At the r2SCAN level, rock-salt magnesium telluride shows a lattice constant a of 5.944 Å, a density of 4.804 g/cm³, a mean distance to the nearest neighbour of 2.972 Å, a shortest distance from Mg to its first shell of neighbours of 2.972 Å and a longest distance from Mg to its first shell of neighbours of 2.972 Å. When MgTe (phase not stated) is measured, the density is 3.86 g/cm³. According to r2SCAN, LiBaScP2 (space group I-4m2) has a lattice constant a of 4.216 Å, a lattice constant c of 13.33 Å, a density of 3.521 g/cm³ and a mean distance to the nearest neighbour of 2.749 Å. According to r2SCAN, LaScGa2 (space group P4/mmm) (-0.5% uniaxial strain along [001]) has a lattice constant a of 3.556 Å, a lattice constant c of 7.088 Å, a density of 5.989 g/cm³, a mean distance to the nearest neighbour of 2.993 Å, a shortest distance from La to its first shell of neighbours of 3.273 Å and a longest distance from La to its first shell of neighbours of 3.556 Å. At the r2SCAN+D3(BJ) level, Ga6Se5S (space group P3m1) shows a lattice constant a of 3.727 Å, a lattice constant c of 23.95 Å, a density of 4.870 g/cm³, a mean distance to the nearest neighbour of 2.428 Å, a shortest distance from Ga to its first shell of neighbours of 2.372 Å and a longest distance from Ga to its first shell of neighbours of 2.448 Å. According to HSE06+D3, Cu2TeBr6 (space group R-3) (uniaxial strain ∥ [1-100]: +1.2%) (remark: doubtful: the cell may not be fully relaxed) has a lattice constant a of 6.908 Å, a density of 4.483 g/cm³ and a mean transverse strain of -0.349 %. At the r2SCAN level, ordered Sn0.25Ge0.125Si0.625 (space group P-42m) shows a lattice constant a of 5.734 Å, a lattice constant c of 5.781 Å, a density of 3.935 g/cm³, a mean distance to the nearest neighbour of 2.445 Å, a shortest distance from Sn to its first shell of neighbours of 2.564 Å and a longest distance from Sn to its first shell of neighbours of 2.564 Å. According to r2SCAN, CaCuO2 (space group P4/mmm) (-1.6% biaxial strain in the (110) plane) has a lattice constant a of 3.816 Å, a lattice constant c of 3.113 Å, a density of 4.970 g/cm³, a mean distance to the nearest neighbour of 2.046 Å, a shortest distance from Cu to its first shell of neighbours of 1.908 Å and a longest distance from Cu to its first shell of neighbours of 1.908 Å. In the lab, unstrained CaCuO2 (tetragonal, P4/mmm) shows a = 3.85, c = 3.16 Å. According to PBEsol, IrCuAl4 (space group P4/mcc) has a lattice constant a of 5.864 Å, a lattice constant c of 5.360 Å, a density of 6.554 g/cm³ and a mean distance to the nearest neighbour of 2.549 Å. At the PBEsol level, GaAl2PAs2 (space group I-4m2) shows a lattice constant a of 3.967 Å, a lattice constant c of 16.77 Å, a density of 3.831 g/cm³ and a mean distance to the nearest neighbour of 2.417 Å. At the r2SCAN level, the Sr-Mg-Cu compound SrMgCu2 (space group R-3m) shows a lattice constant a of 4.462 Å, a lattice constant c of 15.96 Å, a density of 4.325 g/cm³ and a mean distance to the nearest neighbour of 2.711 Å. At the HSE06 level, ordered Cd0.4Zn0.6S0.2Se0.8 (space group R3m) shows a lattice constant a of 4.113 Å, a lattice constant c of 50.64 Å, a density of 5.163 g/cm³, a mean distance to the nearest neighbour of 2.468 Å, a shortest distance from S to its first shell of neighbours of 2.342 Å and a longest distance from S to its first shell of neighbours of 2.535 Å. At the r2SCAN+D3(BJ) level, CF5NS2 (space group P-1) (at a pressure of 2 GPa) shows a lattice constant a of 4.585 Å, a lattice constant b of 6.972 Å, a lattice constant c of 7.401 Å, a density of 2.617 g/cm³, a mean distance to the nearest neighbour of 1.499 Å and a shortest distance from N to its first shell of neighbours of 1.218 Å. Experimentally, CF5NS2 (P-1) has a = 4.851, b = 7.407, c = 7.946 Å (single crystal, low-temperature single-crystal X-ray diffraction, on the paper's own axes). At the r2SCAN level, ordered Sn0.375Si0.125Ge0.5 (space group Cm) (at a pressure of 1 GPa) shows a lattice constant a of 14.06 Å, a lattice constant b of 4.196 Å, a lattice constant c of 7.304 Å, a density of 5.277 g/cm³, a mean distance to the nearest neighbour of 2.518 Å and a shortest distance from Ge to its first shell of neighbours of 2.459 Å. According to r2SCAN, the Zr-Ir-Co-Al compound ZrIrCoAl (space group F-43m) has a lattice constant a of 6.228 Å, a density of 10.15 g/cm³ and a mean distance to the nearest neighbour of 2.697 Å. At the HSE06 level, ordered Cd0.8Hg0.2S0.2Se0.8 (space group R3m) (+0.8% (0001) biaxial strain) shows a lattice constant a of 4.347 Å, a lattice constant c of 52.47 Å, a density of 5.790 g/cm³, a mean distance to the nearest neighbour of 2.636 Å, a shortest distance from Cd to its first shell of neighbours of 2.556 Å and a longest distance from Cd to its first shell of neighbours of 2.666 Å. At the rVV10 level, ordered Hf0.5Ti0.5SeTe (space group P2/m) shows a lattice constant a of 6.544 Å, a lattice constant b of 3.773 Å, a lattice constant c of 6.596 Å, a density of 6.528 g/cm³, a mean distance to the nearest neighbour of 2.700 Å and a β of the conventional cell of 92.83 °.